{"formula": "L12 Pd3Sn", "sg": "Pm-3m", "xc": "r²SCAN", "bulk modulus [GPa]": 168}
{"formula": "Au7Ag2", "sg": "P-31m", "xc": "r²SCAN", "density of states within about 0.2 eV of the Fermi level [states/eV per atom]": 0.241}
{"formula": "V2Ni12Si7", "sg": "P-3", "case": "on the lattice of Hf2Ni12Si7", "xc": "r²SCAN", "mean distance to the nearest neighbour [Å]": 2.305, "mean distance from the V site to its 20 nearest neighbours [Å]": 3.013}
{"formula": "Fe4Ni5", "sg": "I4/mmm", "xc": "GGA-PBEsol", "remark": "doubtful: the cell is unstable against strain in DFT", "bulk modulus [GPa]": 211}
{"formula": "Ni4Mn3Fe", "sg": "I4/mmm", "xc": "GGA-PBEsol", "formation energy [eV/atom]": 0.06}
{"formula": "Ti5Pt4NiGe5", "sg": "R3m", "case": "at 6 GPa", "xc": "r²SCAN", "hole mass (harmonic mean over directions) [m_e]": 0.756}
{"formula": "W3TaS2Se4Te2", "sg": "P3m1", "xc": "rev-vdW-DF2", "density of states within about 0.4 eV of the Fermi level [states/eV per atom]": 0.212}
{"formula": "BaYFe2O5", "sg": "P4/mmm", "xc": "PBEsol+SOC", "net magnetic moment [μB/atom]": 0.77}
{"formula": "Ga2AsBi", "sg": "I-42d", "case": "at 1.5 GPa", "xc": "PET-OMAD-S (machine-learned potential)", "volume [Å³/atom]": 26.0}
{"formula": "CdTlN3O6", "sg": "R3", "xc": "HSE", "mean electron effective mass [m_e]": 2.02}
{"formula": "Ca2CoNi3P4", "sg": "P-4m2", "xc": "PET-OMat-S (machine-learned potential)", "volume [Å³/atom]": 14.5}
{"formula": "KAlSiO4", "sg": "I-4", "case": "-1% biaxial strain in the (001) plane", "xc": "GGA-PBEsol", "volume [Å³/atom]": 15.3, "measured": "unstrained KAlSiO4 (P63): volume 14.32 Å³/atom (diffraction)"}
{"formula": "Ta11Cr", "sg": "Cmmm", "xc": "r²SCAN", "volume [Å³/atom]": 17.6}
{"formula": "silver zinc iodide", "sg": "Aem2", "xc": "r²SCAN", "remark": "doubtful: it includes the strain energy of another functional's geometry", "formation energy [eV/atom]": -0.58}
{"formula": "diantimony tritelluride", "sg": "R-3c", "xc": "HSE", "computed band gap [eV]": 0.00, "measured": "Sb2Te3 (phase not stated): band gap 0.3 eV (approximate value, p-type)"}
{"formula": "Sr3HfTiO7", "sg": "I4mm", "case": "+1.5% biaxial strain in the (110) plane", "xc": "GGA-PBEsol", "volume [Å³/atom]": 14.0}
{"formula": "NiZrGeAs", "sg": "P4/nmm", "case": "+2.25% shear strain between [110] and [001]", "xc": "GGA-PBEsol", "density of states within about 0.2 eV of the Fermi level [states/eV per atom]": 0.769, "spin polarisation near the Fermi level [%]": -14.87, "largest spin moment on one atom [μB]": 0.111, "energy relative to the unstrained cell [meV/atom]": 2.448, "shear stress [GPa]": 2.230}
{"formula": "Al5P2AsSb2", "sg": "Imm2", "xc": "r²SCAN+D3(BJ)", "computed smallest direct gap [eV]": 1.209}
{"formula": "α-elemental iron", "case": "spins up-up-down", "xc": "r²SCAN", "remark": "doubtful", "energy relative to the parallel start [meV per Fe atom]": 221.2}
{"formula": "VZrInAl", "sg": "P4mm", "xc": "HSE", "remark": "doubtful", "mean Fermi velocity [10⁵ m/s]": 4.518}
{"formula": "YSc2InC", "sg": "P4/mmm", "xc": "GGA-PBEsol", "formation energy [eV/atom]": -0.66}
{"formula": "2H-YCuO2", "sg": "P63/mmc", "case": "+2.4% biaxial strain in the (10-10) plane", "xc": "r²SCAN", "energy relative to the unstrained cell [meV/atom]": 13.45, "mean in-plane stress, positive in tension [GPa]": 5.892}
{"formula": "Ca6AlGaO2", "sg": "Fm-3m", "xc": "r²SCAN", "volume [Å³/atom]": 22.2}
{"formula": "NbTa2Fe3", "sg": "P4/mmm", "xc": "HSE", "net magnetic moment [μB/atom]": 0.53}
{"formula": "FeRh4ZnIn2", "sg": "P4/mmm", "xc": "MACE-MPA-0 (machine-learned potential)", "volume [Å³/atom]": 15.4}
{"formula": "CO2", "sg": "C2/c", "case": "at 3 GPa", "xc": "LDA", "volume [Å³/atom]": 11.2, "measured": "CO2 (Pa-3) at ambient pressure: volume 14.82 Å³/atom (150 K, diffraction)"}
{"formula": "carbon bisulfide", "sg": "Pnma", "xc": "GGA-PBEsol", "remark": "doubtful", "mean electron effective mass [m_e]": 1.46}
{"formula": "W2IrPt", "sg": "Pmmm", "xc": "r²SCAN-L", "formation energy [eV/atom]": -0.20}
{"formula": "TaW4Mo5", "sg": "P4/mmm", "xc": "BLYP", "volume [Å³/atom]": 16.7}
{"formula": "C48H20Cl4", "sg": "P-1", "case": "at 2 GPa", "xc": "DD-r²SCANH", "computed band gap [eV]": 3.01}
{"formula": "YZn2Ga2", "sg": "I4/mmm", "xc": "WC", "computed band gap [eV]": 0.00}
{"formula": "PtNi3S6", "sg": "R3", "xc": "MS1", "computed band gap [eV]": 0.00}